With MS-PBEl, we obtain for orthorhombic Au-Cu compound Au3Cu (Pmm2) a volume per atom of 16 Å³ per atom. Experimentally, Au3Cu (Pm-3m) has a volume of 17.07 Å³/atom (diffraction). With PET-MAD-S 1.6+D3(BJ) (machine-learned potential), we obtain for tetragonal silica (I-4) a volume per atom of 15 Å³ per atom. When SiO2 (P3221) is measured, the volume is 12.58 Å³/atom (298 K, diffraction).